DFT results

Formula & Symmetry & System & Theory & Result & lab value \\
\hline
NiO & - & isolated sheet, on the lattice of SnO & PBEsol & mean NN distance 1.906 Å; out-of-plane distance between the outermost atoms 0.472 Å; mean bond length between the Ni site and its 4 nearest neighbours 1.906 Å & - \\
MgO & Fm-3m & -1.6% biaxial strain in the (001) plane & HSE06@PBE & theoretical VBM–CBM gap 6.41 eV & unstrained MgO (Fm-3m): band gap = 7.77 eV (reflectance) \\
Zr$_4$Nb$_2$N$_3$ & C2/m & - & PBE & mass per unit volume 7.230 g/cc; mean NN distance 2.225 Å; a-axis lattice constant 5.541 Å; lattice parameter b 9.601 Å; unit cell dimension c 5.120 Å; angle β between the conventional lattice vectors a and c 91.72 ° & - \\
CaMn2PAs & P3m1 & at 4 GPa & r²SCAN+rVV10 & cell volume per atom 19.2 Å^3/atom & - \\